Simulation summary

r²SCAN run on InGaP2 (space group R3m), on the lattice of InGaAs2 finished: min. optical phonon freq. at Γ (imag. as negative) = 74.16 cm^-1
PBEsol run on Mo₃Hf₂N₅ (space group R3̄m, rhombohedral) finished: electronic density of states near the Fermi level (within about 0.2 eV) = 0.557 states/eV per atom
PBE+D3(BJ) run on ordered MoS₁.₅Te₀.₅ (space group P3m1, trigonal), -4.5% equibiaxial strain in (0001), other strain components zero (remark: doubtful: the gap is so narrow that the bands may be inverted) finished: conduction-band effective mass = 0.46 m₀
rigid-ion Morse (force field) run on MgZn2O3 (space group C2/m), C2/m order with 44% unlike pairs finished: cell volume per atom = 9 Å3/atom
MS2 run on Pd2TeSe3 (space group P21), -0.75% biaxial strain in the (010) plane finished: calculated band gap = 0.0 eV
MACE-MPA-0 (machine-learned potential) run on Pt₂VSi₃ (space group Pmc2₁, orthorhombic), (001) biaxial strain, ε = +1% finished: cell volume per atom = 15 Å3/atom
PET-OMAD-S (machine-learned potential) run on niobium monoarsenide (NbAs) (space group I4₁md, tetragonal), in the unit cell of NbP (remark: without LO-TO splitting) finished: highest phonon wavenumber at q = 0 (without LO–TO splitting) = 337 cm^-1 [expt.: unstrained NbAs (non-centrosymmetric body-centred tetragonal (NbAs type), I41md): highest zone-centre phonon = 268.2 cm⁻¹ (single crystal, 300 K, polarized micro-Raman)]
rSCAN run on Ge₃Hf₃N₈ (space group P6̄, hexagonal) finished: hole effective mass (harmonic mean over directions) = 1.367 m₀
PBEsol run on FePtPdNi (space group Pmmm), -3% biaxial strain in the (010) plane finished: electronic density of states near the Fermi level (within about 0.2 eV) = 0.937 states/eV per atom, mean magnitude of the group velocity on the Fermi surface = 3.060 10⁵ m/s, spin polarization near the Fermi level = -52.02 %, largest on-site spin moment = 3.096 μB, E_strain = 24.02 meV/atom, average of the two in-plane principal stresses (tension taken as positive) = -10.22 GPa
PBEsol run on CdSc₆B₂Sb (space group P4/mmm, tetragonal), +1.2% uniaxial strain parallel to [001] finished: electronic density of states near the Fermi level (within about 0.2 eV) = 0.720 states/eV per atom, E_strain = 1.436 meV/atom, σ_uniaxial (tensile > 0) = 2.100 GPa
LDA run on Sn₃ZrSe₈ (space group R3̄m, rhombohedral) finished: E_form = -0.5 eV per atom
PBE run on AlGaBN₃ (space group P3m1, trigonal) finished: hole effective mass (harmonic mean over directions) = 0.575 m₀
PBEsol run on zinc germanium dinitride (ZnGeN₂) (space group R3m, rhombohedral) finished: cell volume per atom = 12 Å3/atom [expt.: ZnGeN2 (Pna21): volume = 11.40 Å³/atom (diffraction)]
PBE run on WC-type vanadium(III) nitride (remark: doubtful) finished: electronic density of states near the Fermi level (within about 0.2 eV) = 0.159 states/eV per atom
rigid-ion Morse (force field) run on ZnMg₂O₃ (space group C2/m, monoclinic), (001) biaxial strain, ε = -1% finished: E_strain = 2.078 meV/atom, average of the two in-plane principal stresses (tension taken as positive) = -3.634 GPa
PBE run on Al₂LaNdSi₂ (space group Imm2, orthorhombic) finished: calculated band gap = 0.0 eV
LDA run on Al₂Ga₄SbPAs₄ (space group C2, monoclinic), (001) biaxial strain, ε = +1% finished: conduction-band effective mass = 0.04 m₀
PBEsol run on GaB₂AsSb₂ (space group Imm2, orthorhombic) finished: E_form = 0.2 eV per atom
PET-OMat-S (machine-learned potential) run on La3InSi (space group Pm-3m) finished: cell volume per atom = 37 Å3/atom
PBE run on Al3ScN4 (space group P-43m), -1.6% uniaxial strain along [110] finished: calculated band gap = 3.2 eV
r²SCAN run on ordered MgSe₀.₂₅Te₀.₇₅ (space group I4̄2m, tetragonal) finished: volumetric mass density = 3.665 g/cm3, average nearest-neighbor distance = 2.671 Å, lattice parameter along the a axis = 6.332 Å, unit cell dimension c = 12.63 Å, average of the 4 shortest interatomic distances from the Mg site = 2.742 Å
SevenNet-l3i5 (machine-learned potential) run on Sr2TiPbO6 (space group P4/mmm), at 3 GPa finished: cell volume per atom = 14 Å3/atom
MACE-MPA-0 (machine-learned potential) run on Al₂CuNi₃ (space group P6̄m2, hexagonal) finished: Voigt–Reuss–Hill shear modulus = 62.72 GPa, Hill Young's modulus E_H = 166.2 GPa, second-order elastic constant C11 = 286.5 GPa, second-order elastic constant C12 = 147.3 GPa, second-order elastic constant C13 = 60.72 GPa, second-order elastic constant C33 = 316.6 GPa
r2SCAN+SOC run on indium(II) selenide (InSe) (space group I4/mcm, tetragonal) finished: min. optical phonon freq. at Γ (imag. as negative) = -52.57 cm^-1
PBE run on A15 trimolybdenum silicide (remark: doubtful) finished: electronic density of states near the Fermi level (within about 0.2 eV) = 0.432 states/eV per atom
GFN1-xTB (tight binding) run on 21R-carborundum (space group R3m, rhombohedral), ε = +1.5% along [0001], all other strain components zero finished: conduction-band effective mass = 0.58 m₀ [expt.: unstrained SiC (α, wurtzite, P63mc): electron mass = 0.6 m_e]
PBE+D3(BJ) run on Hf2ZrS6 (space group C2/m) finished: calculated direct gap E_g,dir = 0.889 eV
SevenNet-0 (machine-learned potential) run on SnNiAg₂ (space group Pmm2, orthorhombic) finished: min. optical phonon freq. at Γ (imag. as negative) = 48.93 cm^-1
Stillinger-Weber (force field) run on HgCd₅Te₆ (space group P3m1, trigonal) finished: cell volume per atom = 34 Å3/atom
PBEsol run on Cs₂SiSe₃ (space group C2/m, monoclinic) finished: calculated band gap = 2.1 eV
MACE-MPA-0 (machine-learned potential) run on Ga₆PdAg (space group P4/mmm, tetragonal) finished: E_form = -0.1 eV per atom
PBEsol run on ordered Hf₀.₅Zr₀.₅O₂ (space group P2₁, monoclinic), (010) biaxial strain, ε = +1.5% finished: lattice parameter along the a axis = 5.101 Å, lattice parameter b = 5.000 Å, unit cell dimension c = 5.310 Å, volumetric mass density = 8.183 g/cm3, average nearest-neighbor distance = 2.070 Å, shortest Zr nearest-neighbour distance = 2.052 Å